Calculated properties

Within DFT-r2SCAN, orthorhombic MgCd3O4 (Cmmm, No. 65) (remark: without LO-TO splitting) is found to have a highest optical phonon frequency at Γ of 517 cm^-1. coloradoite (HgTe) (pressure: 1 GPa) was studied in DFT-PBEsol (remark: without LO-TO splitting), where its highest optical phonon frequency at Γ equals 115 cm^-1. In experiments on HgTe (zinc blende, F-43m), the highest zone-centre phonon is 116 cm⁻¹ (film, 1.5 K, resonant Raman scattering).